At the DFT (PBEsol) level, GaIn2N2As (P3m1) (+4.5% shear strain between [1-100] and [11-20]) (remark: without LO-TO splitting) shows a top zone-centre optical mode of 584 cm-1.
At the DFT (r2SCAN) level, RhY2Ge (Amm2) (on the lattice of Y2AuGe) (remark: without LO-TO splitting) shows a top zone-centre optical mode of 183 cm-1.
At the vdW-DF3-opt2 level, Bi2CaBaLi2 (P-3m1) shows a formation energy from the elements of -0.89 eV per atom.
According to DFT (PBEsol), Os2Mg2P (P4/mbm) has a density of states within about 0.2 eV of the Fermi energy of 0.256 states/eV per atom, an arithmetic mean of the Voigt and Reuss shear moduli of 62.05 GPa, a VRH-averaged elastic modulus E of 164.5 GPa, a second-order elastic constant C11 of 305.4 GPa, a second-order elastic constant C12 of 234.6 GPa and a second-order elastic constant C13 of 58.40 GPa.
According to CHGNet 0.3.0 (machine-learned potential), GaV (Cmcm) (-0.75% biaxial strain in the (001) plane) has a lowest zone-center optical phonon frequency (negative if imaginary) of 52.80 cm-1.
At the DFT (r2SCAN) level, AlW (Fd-3m) shows a unit-cell edge length a of 6.221 Å, a density of 11.63 g/cm3 and an average nearest-neighbour interatomic distance of 2.694 Å.
At the DFT (r2SCAN) level, CuCa2B (R3m) shows an electron-phonon resistivity at 300 K of 26.8 micro-ohm cm.
According to TASK, Al2GaInP3Sb (Cm) has a directionally averaged hole effective mass (harmonic mean) of 0.264 m0.
At the r2SCAN+rVV10 level, SnK4GeSe2Te2 (Pm) shows a volume per atom of 36.7 Å^3/atom.
At the SevenNet-l3i5 (machine-learned potential) level, MgHg4O5 (I4/m) (on the lattice of MgCd4O5) (remark: without LO-TO splitting) shows a top zone-centre optical mode of 427 cm-1.
According to PET-OMAD-S (machine-learned potential), ZnSnBaSb2 (Cmc21) has a formation energy from the elements of -0.45 eV per atom.
According to MS0, gamma-TeO2 (P212121) (-3.6% uniaxial strain along [100]) has a volume per atom of 15.7 Å^3/atom. Measurements on unstrained TeO2 (P212121) find a volume of 15.23 Å³/atom (diffraction).
At the HSEsol level, alpha-Hf (+1% biaxial strain in the (10-10) plane, other dimensions held) shows a lowest zone-center optical phonon frequency (negative if imaginary) of 49.38 cm-1.
According to GAM, CoMnTiGe (F-43m) (remark: without LO-TO splitting) has a top zone-centre optical mode of 311 cm-1.
At the DFT (PBEsol) level, PdMn (Cmmm) (remark: not the ground state) shows a lowest zone-center optical phonon frequency (negative if imaginary) of 82.85 cm-1.
At the SCAN+rVV10 level, SiGe2P3 (P-1) shows a volume per atom of 21.4 Å^3/atom.
According to TM, Ta4Ti2C3 (P31m) has a density of states within about 0.2 eV of the Fermi energy of 0.797 states/eV per atom.
At the DFT (r2SCAN) level, W2Ta (Cmme) shows a formation energy from the elements of -0.03 eV per atom.
At the hybrid DFT (HSE06) level, CuIrSr2N2 (Pmmm) (on the lattice of Ca2IrCuN2) (remark: without LO-TO splitting) shows a top zone-centre optical mode of 957 cm-1.
According to DFT (r2SCAN), Zn5NiO6 (C2/m) (remark: without LO-TO splitting) has a top zone-centre optical mode of 529 cm-1.
At the DFT (r2SCAN) level, CuZr4Sc (P4/mmm) shows a density of states within about 0.2 eV of the Fermi energy of 1.179 states/eV per atom, a polarization-averaged intraband plasma energy of 2.986 eV, an ω_p (basal plane) of 3.390 eV, a c-axis unscreened plasma energy of 1.938 eV, a product of resistivity and electron mean free path, averaged over directions of 16.16 10⁻¹⁶ Ω m² and a product of resistivity and electron mean free path in the ab plane of 12.71 10⁻¹⁶ Ω m².
At the DFT (PBEsol) level, Li2Na2K4Te3Se (Fmm2) shows a static dielectric constant of 10.2.
At the r2SCAN+D3(BJ) level, BeCdSSe (P3m1) (remark: without LO-TO splitting) shows a top zone-centre optical mode of 629 cm-1.
According to hybrid DFT (HSE06), ZnRuCa (Imma) has a theoretical energy band gap of 0.00 eV.